Computed values

According to PW91, KSbO3 [Fd-3m] (remark: doubtful: it includes the strain energy of another functional's geometry) has a ΔE relative to R-3 of 40.31 meV/atom.
At the CHGNet 0.3.0 (machine-learned potential) level, BaIrO3 [Pm-3m] shows a volume of 14 Å^3/atom. Measurements on BaIrO3 (Pm-3m) find a volume of 13.79 Å³/atom (diffraction).
At the PBE level, Na2Be2O3 [P21/c] (applied [001]–[010] shear of +2.25%) shows a calculated bandgap energy of 4.4 eV.
At the PBE level, Ca2Fe2Ge [C2] shows an E_f of 0.0 eV atom⁻¹.
According to GLLB-SC, a 2D sheet of Ge2PBr (ε_biax = -2% in plane) has a calculated minimum vertical band gap of 1.761 eV.
At the MACE-MPA-0 (machine-learned potential) level, CrTiCN [Pmmm] shows an E_f of -0.7 eV atom⁻¹.
At the PBEsol level, Sr2ZrHfO6 [Pmm2] (on the lattice of Sr2ZrTiO6) shows a mean nearest-neighbor separation of 2.117 Å and an average distance from the Hf site to its 5 nearest neighbors of 1.999 Å.
According to PET-OMAD-S (machine-learned potential), MgGeN2 [R3m] has a compression modulus of 137 GPa.
According to PET-OMat-S (machine-learned potential), LaAgZr2O6 [P4/mmm] (under an applied pressure of 8 GPa) has a volume of 13 Å^3/atom.
According to PBE, HfSiCSn [P3m1] has a volume of 18 Å^3/atom.
At the CHGNet 0.3.0 (machine-learned potential) level, SnGeSi2O8 [Immm] (-2% uniaxial strain along [100]) shows a volume of 9 Å^3/atom.
At the PBE level, Ga2AlNAs2 [P3m1] (-0.75% biaxial strain in the (0001) plane) shows a volume of 19 Å^3/atom.
According to EAM (force field), Ag5Al3 [C2] has a volume of 17 Å^3/atom.
At the rev-vdW-DF2 level, BN [P-6m2] (+2% equibiaxial strain in (0001)) shows an a-axis length of 2.561 Å, a unit-cell edge length c of 6.481 Å, a mass density of 2.239 g/cc, a mean nearest-neighbor separation of 1.478 Å, a shortest N–neighbor distance in the first coordination shell of 1.478 Å and a distance from N to its farthest first-shell neighbor of 1.478 Å. Experiment gives unstrained BN (phase not stated) a density of 2.2 g/cm³ (vapour-deposited, anisotropic). Experiment gives unstrained BN (α-BN, graphite type, P-6m2) a = 2.504, c = 6.674 Å.
At the PET-OMat-S (machine-learned potential) level, ordered Si2.5Ge0.5C2 [Imm2] shows a modulus of rigidity (Hill average) of 126.3 GPa, a polycrystalline Young's modulus (Hill) of 301.4 GPa, a νH of 0.193, an estimated Vickers hardness (empirical correlation) of 19.08 GPa, a longitudinal wave velocity of the polycrystalline aggregate of 9.617 km/s and a transverse sound velocity vt of the polycrystalline aggregate of 5.934 km/s.
At the MACE-MPA-0 (machine-learned potential) level, CuAl5 [P-3m1] (-4.5% [0001] uniaxial strain) shows an E(ε) − E(0) of 7.349 meV/atom and a longitudinal stress in uniaxial tension (+) or compression (−) of -3.389 GPa.
At the LDA level, NiAs-type NbS shows an electronic DOS in a window of about ±0.2 eV centered on the Fermi energy of 1.173 states/eV per atom and a mean carrier speed at the Fermi energy of 2.892 10⁵ m/s.
At the PBEsol level, Pb3HfZr2O9 [P3m1] (+1.5% equibiaxial strain in (0001)) shows a lattice strain Δd/d0 of the (0001) planes of -1.323 %.
According to GW (G0W0@PBE), open-framework Si (Si24) [Cmcm] has a calculated minimum vertical band gap of 1.081 eV. Experiment gives it a smallest direct gap of 1.39 eV (powder, optical absorption edge).
According to rev-vdW-DF2, NbMoSe3Te [P3m1] (remark: doubtful) has a net spin moment of 0.0 μB/atom.
At the PET-OMat-S (machine-learned potential) level, CdSe [P63/mmc] shows a volume of 24 Å^3/atom. In experiments on CdSe (P63mc), the volume is 28.05 Å³/atom (diffraction).
At the HSE06+D3(BJ) level, rutile GeO2 [P42/mnm] (+0.75% [110] uniaxial strain) shows a calculated minimum vertical band gap of 3.025 eV. In experiments on unstrained GeO2 (rutile, P42/mnm), the optical gap is 5.35 eV (direct-allowed transition).
According to RPBE+D3, B2AsSb [P-4m2] has a lowest zone-center optical phonon frequency (negative if imaginary) of 153.1 cm⁻¹.
According to PBE, cubic diamond (C) (+0.5% equibiaxial strain in (111)) has a lowest zone-center optical phonon frequency (negative if imaginary) of 1280 cm⁻¹.